DFT results

1. KMgCl$_3$ (space group P4/mbm): r²SCAN (remark: without LO-TO splitting) highest phonon wavenumber at q = 0 (without LO–TO splitting) 286 cm^-1
2. Cs$_2$KAsO$_4$ (space group Imm2): r²SCAN (remark: without LO-TO splitting) highest phonon wavenumber at q = 0 (without LO–TO splitting) 809 cm^-1
3. LiBiS$_2$ (space group I4$_1$/amd): r²SCAN (remark: without LO-TO splitting) highest phonon wavenumber at q = 0 (without LO–TO splitting) 221 cm^-1
4. TlPbSCl (space group P-1): r²SCAN+rVV10 (remark: without LO-TO splitting) highest phonon wavenumber at q = 0 (without LO–TO splitting) 261 cm^-1
5. NbO$_2$ (space group P2$_1$/c): r²SCAN+rVV10 (remark: without LO-TO splitting) highest phonon wavenumber at q = 0 (without LO–TO splitting) 773 cm^-1
6. La2MgTiO6 (space group P21/m): GGA-PBEsol (remark: without LO-TO splitting) highest phonon wavenumber at q = 0 (without LO–TO splitting) 708 cm^-1 [experiment: La2MgTiO6 (P21/c): highest zone-centre phonon = 722.2 cm⁻¹ (powder, Raman)]
7. KAlSiO$_4$ (space group P31c): r²SCAN (remark: without LO-TO splitting) highest phonon wavenumber at q = 0 (without LO–TO splitting) 1119 cm^-1
8. NaHoTi$_2$O$_6$ (space group Pm): r²SCAN (remark: without LO-TO splitting) highest phonon wavenumber at q = 0 (without LO–TO splitting) 815 cm^-1
9. Ta$_2$O$_3$F$_4$ (space group Cmcm): HSE06 (remark: without LO-TO splitting) highest phonon wavenumber at q = 0 (without LO–TO splitting) 1020 cm^-1
10. Cs6W2MoO12 (space group C2/m): r²SCAN (remark: without LO-TO splitting) highest phonon wavenumber at q = 0 (without LO–TO splitting) 933 cm^-1
11. K$_2$PdP$_2$ (space group Cmcm): r²SCAN+rVV10 (remark: without LO-TO splitting) highest phonon wavenumber at q = 0 (without LO–TO splitting) 503 cm^-1
12. Y$_2$CI$_2$ (space group R$\bar{3}$m): r²SCAN+rVV10 (remark: without LO-TO splitting) highest phonon wavenumber at q = 0 (without LO–TO splitting) 476 cm^-1